Calculated properties

alpha-NbO2 (space group I41/a) / revTPSS / computed bandgap 0.41 eV [measured: band gap 0.88 eV]
Ti4AgAl5 (space group P4/mmm), +1.6% uniaxial strain parallel to [001] / DFT (PBEsol) / R(589 nm) 52.26 % / refractive index at a wavelength of 589 nm 3.309 / optical extinction coefficient at a wavelength of 589 nm 3.026 / refractive index at a wavelength of 193 nm 1.272 / optical extinction coefficient at a wavelength of 193 nm 2.604
Bi2S3 (space group R-3c) / DFT (PBEsol) / K_0 55 GPa [measured: Bi2S3 (Pnma): bulk modulus 38.9 GPa (powder, pressure-volume equation of state)]
Fe3Pd5 (space group P4/mmm) / PBEsol+DMFT / largest paramagnetic-state d-shell local moment at long times 2.833 μ_B / largest equal-time local magnetic moment of any d shell 2.976 μ_B